Calculated properties

Compound & Symmetry & Theory & Volume [Å³/atom] & observed \\
\hline
monoclinic bismuth orthoborate (BiBO3) & P2/c & DFT-r2SCAN & 13 & BiBO3 (P21/c): volume 13.07 Å³/atom (diffraction) \\
Rb2KInH6 & Fm-3m & DFT-r2SCAN & 18 & - \\